Calculated properties

* SrBi2O6 in P-31m: AM05 theoretical E_g^dir 1.63 eV
* B1 niobium monocarbide: PBE+D3 longitudinal elastic wave velocity 8.77 km s⁻¹, transverse sound velocity 5.25 km s⁻¹, θ_Debye 772 K; vs observed: Debye temperature = 637 K (NaCl type, 298 K, diffraction, X-ray Debye-Waller factors)
* Pd2HfIn in Fm-3m: r²SCAN0 volume 17.4 Å³ per atom
* dysprosia in Ia-3: vdW-DF3-opt2 unit-cell edge length a 10.598 Å; vs observed: a = 10.63 Å (D5_3 (bixbyite type))
* Nb2CuTl3Se12 in P21/c: r²SCAN+rVV10 E_f -0.53 eV per atom
* rock-salt AgBr in Fm-3m: HSE06+D3 second-order elastic constant C33 76.7 GPa, second-order elastic constant C44 7.4 GPa, second-order elastic constant C66 7.4 GPa; vs observed: C44 = 7.24 GPa (NaCl type, single crystal, 300 K, adiabatic)
* rock-salt BaSe in Fm-3m: vdW-DF2 theoretical E_g^dir 2.27 eV; vs observed: smallest direct gap = 3.66 eV (NaCl structure, 2 K, at X)
* beryllium telluride in F-43m, based on the r2SCAN crystal structure: r²SCANh theoretical band gap E_g 2.84 eV; vs observed: band gap = 2.8 eV
* lacunar spinel V4GaSe8 in F-43m: rev-vdW-DF2 volume 20.2 Å³ per atom; vs observed: volume = 20.02 Å³/atom (diffraction)
* Ni2NbSn in Fm-3m: GGA-PBEsol volume 14.3 Å³ per atom; vs observed: volume = 14.74 Å³/atom (diffraction)
* sodium metasilicate in Cmc21: r²SCAN+rVV10 theoretical E_g^dir 4.90 eV
* tetragonal scheelite BVO: r²SCAN0 E_f -2.07 eV per atom
* marcasite-type ruthenium diantimonide in Pnnm: DFT-LDA volume 20.6 Å³ per atom; vs observed: volume = 21.05 Å³/atom (diffraction)
* HoMnO3 in P63cm: vdW-DF3-opt2 unit-cell edge length a 6.060 Å, unit-cell parameter c 11.451 Å; vs observed: a = 6.136, c = 11.42 Å (hexagonal, LuMnO3 type, 298 K, cooled from 1100 °C, X-ray diffraction)
* CaAlSiN3 in Cc, on the r2SCAN structure: PBE0 theoretical E_g^dir 5.50 eV; vs observed: CaAlSiN3 (orthorhombic, Cmc21): band gap = 4.91 eV
* Sn2Ir in Fm-3m: B3LYP volume 22.3 Å³ per atom; vs observed: volume = 21.22 Å³/atom (diffraction)